Calculated properties

Experiment gives Tm2ZnS4 (Pnma) a = 13.308, b = 7.769, c = 6.285 Å (diffraction, on the paper's own axes). Within PBE+D3, orthorhombic Tm2ZnS4 [Pnma, no. 62] is found to have an a-axis length of 13.217 Å, a length of lattice vector b of 7.705 Å and a unit-cell edge length c of 6.234 Å.
As measured, YPtSb (F-43m) has a band gap of 0.16 eV (high-temperature resistivity). Within DD-RSH-CAM, cubic yttrium platinum antimonide [F-43m, no. 216] (structure from r2SCAN relaxation) is found to have a calculated min. direct gap of 0.76 eV.
Experiment gives Y2Fe14B (P42/mnm) a saturation moment per atom of 1.85 μB (tetragonal, 4.2 K). Within DFT-PBE, tetragonal Y2Fe14B [P4_2/mnm, no. 136] is found to have a net magnetization of 1.80 Bohr magnetons per atom.
Measurements on Tc (P63/mmc) find a = 2.735, c = 4.391 Å (hexagonal). Within DFT-HSE06, hcp technetium is found to have an a-axis length of 2.719 Å and a unit-cell edge length c of 4.347 Å.
Experimentally, Sb (amorphous) has a band gap of 0.1 eV. Within DFT-PBEsol, rhombohedral elemental antimony [R-3m, no. 166] is found to have a calculated E_gap of 0.00 eV.
In the lab, ScIr2 (Fd-3m) shows a volume of 16.53 Å³/atom (diffraction). C15 ScIr2 was studied in r2SCANh, where its atomic volume equals 16.5 Å^3/atom.
monoclinic BiCdO2Cl [P2_1/m, no. 11] was studied in r2SCAN+D4, where its formation energy per atom equals -1.43 eV/atom.
Within BEEF-vdW, monoclinic Rb5Li6B11O22 [C2, no. 5] is found to have a formation energy per atom of -2.35 eV/atom.
GdRh2 [Fd-3m] was studied in DFT-PBEsol, where its spin moment at the Gd site equals 6.97 μB.
Measurements on NbSn0.3333 (alloy, Pm-3n) find a formation enthalpy of -21.59 kJ/mol (298 K, Knudsen effusion mass spectrometry at high temperature). Within HSE06+D3, cubic niobium stannide is found to have a formation energy per atom of -0.34 eV/atom.
Within DFT (LDA), tetragonal EuIr2Si2 [I4/mmm, no. 139] is found to have a formation energy per atom of -1.05 eV/atom.
Within r2SCAN+D3, C14 ScMn2 [P63/mmc] is found to have a net magnetization of 0.02 Bohr magnetons per atom.
In experiments on TbVO4 (I41/amd), the C66 is 13.1 GPa. TbVO4 [I41/amd] was studied in DFT-HSE06, where its C33 equals 330 GPa, its C44 equals 49.5 GPa and its C66 equals 17.8 GPa.
In experiments on CsInTe2 (I4/mcm), the band gap is 2.16 eV. monoclinic CsInTe2 [C2/c, no. 15] (using the r2SCAN-rVV10 relaxed structure) was studied in G0W0 and the Wannier-Mott model, for the lowest exciton, which may be dark or indirect (remark: with the binding by the Wannier–Mott model), where its calculated optical gap E_opt equals 2.73 eV.
A15 vanadium-gallium was studied in DFT-r2SCAN, where its formation energy per atom equals -0.25 eV/atom.
In experiments on Bi2Se3 (R-3m), the bulk modulus is 53 GPa (rhombohedral tetradymite, 300 K, high-pressure powder XRD). Within SCAN, Reuss's bound, as under hydrostatic pressure, rhombohedral bismuth triselenide is found to have a bulk elastic modulus of 21 GPa.
In experiments on Fe2B (I4/mcm), a = 5.109, c = 4.25 Å (CuAl2 type). Within HSE06+D3, tetragonal iron hemiboride [I4/mcm, no. 140] is found to have an a-axis length of 5.062 Å and a unit-cell edge length c of 4.265 Å.
Measurements on SrTiO3 (Pm-3m) find a volume of 11.91 Å³/atom (diffraction). cubic strontium titanium oxide [Pm-3m, no. 221] was studied in SCAN, where its atomic volume equals 11.8 Å^3/atom.
orthorhombic Mg2GeSe4 [Pnma, no. 62] was studied in SCAN, where its a-axis length equals 13.469 Å, its length of lattice vector b equals 7.828 Å and its unit-cell edge length c equals 6.327 Å.
As measured, Pd2ZrIn (Fm-3m) has a = 6.536 Å (L2_1 Heusler, polycrystal, powder XRD). Within MS2, Pd2ZrIn [Fm-3m] is found to have an a-axis length of 6.550 Å.
As measured, PdIn (Pm-3m) has a = 3.22 Å (CsCl type). cubic PdIn [Pm-3m, no. 221] was studied in vdW-DF-cx, where its a-axis length equals 3.253 Å.
Experiment gives TiNiSb (F-43m) a volume of 16.92 Å³/atom (diffraction). TiNiSb [F-43m] was studied in revPBE+D3, where its atomic volume equals 16.6 Å^3/atom.
In experiments on IrSi (Pnma), a = 5.558, b = 3.211, c = 6.273 Å (diffraction, on the paper's own axes). orthorhombic iridium monosilicide was studied in OFR2, where its a-axis length equals 5.510 Å, its length of lattice vector b equals 3.299 Å and its unit-cell edge length c equals 6.207 Å.
As measured, Eu (bcc, Im-3m) has a shear modulus of 7.9 GPa (300 K), a Young's modulus of 18.2 GPa (298 K) and a Poisson's ratio of 0.167. Eu [Im-3m] was studied in r2SCAN+D3, where its rigidity modulus μ of the isotropic aggregate equals 10.0 GPa, its isotropic Young's modulus equals 24.9 GPa and its isotropic Poisson ratio ν equals 0.241.
vacancy-ordered double perovskite Rb2TeBr6 [Fm-3m] was studied in DFT-PBE, where its formation energy per atom equals -1.06 eV/atom.
Within PBE+D3, orthorhombic Cs2CdSn3Se8 [P2_12_12_1, no. 19] is found to have a formation energy per atom of -0.64 eV/atom.
Within r2SCAN+D4, A15 Cr3Ir is found to have a spin moment at the Cr site of 1.97 μB.
Experimentally, GaNb4S8 (F-43m) has a = 9.985 Å (293 K, diffraction). Within AM05, GaNb4S8 [F-43m] is found to have an a-axis length of 9.933 Å.
In the lab, PbS (Fm-3m) shows a = 5.93 Å (powder X-ray diffraction). rock-salt lead sulphide was studied in BEEF-vdW, where its a-axis length equals 6.059 Å.
In experiments on Sm4GaSbS9 (Aea2), a = 13.64, b = 13.983, c = 14.166 Å (293 K, diffraction, on the paper's own axes). orthorhombic Sm4GaSbS9 [Aea2, no. 41] was studied in revPBE+D3, where its a-axis length equals 13.554 Å, its length of lattice vector b equals 13.855 Å and its unit-cell edge length c equals 13.977 Å.
Within PBE0, trigonal Ba3Bi2TeO9 [P-3c1, no. 165] (structure from r2SCAN relaxation) is found to have a calculated E_gap of 3.79 eV.
As measured, Co2FeGa (Fm-3m) has a = 5.737 Å (298 K). cubic Co2FeGa [Fm-3m, no. 225] was studied in DFT-PBE, where its a-axis length equals 5.722 Å.